Computed values

Crystal  Symmetry  System  Method  Remark  Result  lab value
4H-BaMnO$_{2}$  -  -  r2SCAN+U  -  largest atomic moment 3.75 μB; magnetisation 0.00 T; lead of parallel spins over the best other order -202 meV per magnetic atom  -
Fe$_{3}$Co$_{4}$Sn  P4/mmm  double counting: fixed, bands: r2scan, kelvin: 600  r2SCAN+DMFT at 600 K with a fixed double counting, paramagnetic  -  paramagnet's gap by DMFT 0.0 eV; paramagnet's largest lasting local moment along one axis by DMFT 2.53 μB; largest instantaneous local moment along one axis by DMFT 2.76 μB  -
Mn$_{2}$Tl$_{3}$As$_{2}$(001) surface  I4/mmm  -  DFT (r2SCAN)  -  surface energy 0.21 J/m2  -
Sc2TiCoC3  P4/mmm  -  DFT (PBEsol)  -  bulk modulus 180 GPa  -
Cs$_{5}$KAsI$_{3}$  P2$_{1}$  -  DFT (r2SCAN)  -  formation energy -1.20 eV/atom  -
K$_{2}$V$_{2}$S$_{5}$(10$\bar{1}$) surface  C2/c  -  r2SCAN+rVV10  -  work function 4.62 eV  -
SrCr$_{3}$Ga$_{5}$  P4/nmm  -  DFT (r2SCAN)  -  density 6.18 g/cm³; energy above competing phases 44 meV/atom; cohesive energy 3.19 eV/atom; states at Fermi level 0.22 per eV per atom  -
orthorhombic monostrontium ruthenate  -  -  DFT (r2SCAN)  -  volume 12.1 Å³/atom  volume 12.08 Å³/atom (diffraction)
(NH$_{4}$)$_{4}$P$_{4}$O$_{12}$  Cmce  -  hybrid DFT (HSE06)  -  theoretical band gap 7.27 eV  -
ScZrAsTe$_{3}$  Pmmm  -  DFT (r2SCAN)  -  shear modulus 36 GPa; Young's modulus 90 GPa  -
Cu$_{2}$PdGeO$_{5}$  P$\bar{1}$  -  r2SCAN+U  -  net magnetic moment 0.00 μB/atom  -
La$_{2}$PtBiSb  P$\bar{6}$m2  -  r2SCAN+D4  -  theoretical band gap 0.00 eV  -
Pt$_{2}$NiIn  P4/mmm  -  PBEsol+DMFT at 600 K with a fixed double counting, paramagnetic  -  paramagnet's gap by DMFT 0.0 eV; mass enhancement by DMFT 1.50; electronic heat capacity coefficient γ by DMFT, per formula unit 13.5 mJ/(mol K²); largest instantaneous local moment along one axis by DMFT 1.02 μB; paramagnet's largest lasting local moment along one axis by DMFT 0.30 μB  -
SrV2O5  Cccm  -  r2SCAN+U  -  net magnetic moment 0.25 μB/atom  -
Mn$_{2}$FeRuO$_{6}$  Ibca  -  r2SCAN+U  -  density 5.56 g/cm³; energy above competing phases 50 meV/atom; states at Fermi level 0.20 per eV per atom  -
HgSnS  P2$_{1}$/m  -  r2SCAN+rVV10  -  theoretical band gap 0.00 eV  -
CoAl$_{2}$  Cmmm  ISPIN = 1  DFT (r2SCAN)  -  formation energy -0.22 eV/atom  -
Hf$_{3}$BN$_{5}$  R$\bar{3}$c  -  DFT (r2SCAN)  -  net magnetic moment 0.00 μB/atom  -
BeB$_{2}$O$_{4}$  I4cm  -  DFT (r2SCAN)  -  shear modulus 33 GPa; Young's modulus 85 GPa  -
LaFe4Al8  P1  -  DFT (r2SCAN)  -  shear modulus 70 GPa; Young's modulus 172 GPa  -
magnesium aluminium oxide spinel  Fd$\bar{3}$m  -  DD-r2SCANH  -  excess of the least direct gap over the band gap by DD-r2SCANH 0.01 eV  -
2H α-In2Se3  P63mc  -  r2SCANh  -  volume 28.2 Å³/atom  In2Se3 (R-3m): volume 27.85 Å³/atom (diffraction)
SrTeSe$_{2}$  Aea2  -  G0W0 with spin-orbit coupling  -  theoretical band gap 1.16 eV  -
SiBCP  R3m  -  DFT (r2SCAN)  -  formation energy -0.28 eV/atom  -
NiB  Cmcm  (111) surface, no spin  DFT (r2SCAN)  -  surface energy 1.69 J/m2  -
Ti2Mn3Ge  P63/mmc  -  DFT (r2SCAN)  -  bulk modulus 96 GPa  -
Be$_{4}$SiP$_{4}$  P$\bar{4}$3m  -  DFT (r2SCAN)  -  bulk modulus 104 GPa  -
CsRbAg$_{2}$(NO$_{3}$)$_{2}$F$_{2}$  P$\bar{6}$m2  -  G0W0@r2SCAN  -  least direct gap by G0W0 from r2SCAN 5.37 eV; excess of the least direct gap over the band gap by G0W0 from r2SCAN 0.45 eV  -
Hg$_{3}$BeS$_{4}$  I$\bar{4}$2m  -  r2SCAN+rVV10  -  formation energy -0.44 eV/atom  -
Bi2Fe2O7  Ima2  -  DFT (r2SCAN)  -  largest atomic moment 3.66 μB; magnetisation 0.00 T; lead of parallel spins over the best other order -73 meV per magnetic atom  -
SrW3  P-3m1  -  DFT (r2SCAN)  the magnetic order is undecided  net magnetic moment 0.00 μB/atom  -
Ga$_{3}$P$_{4}$  P1  -  r2SCAN+rVV10  -  theoretical band gap 0.51 eV  -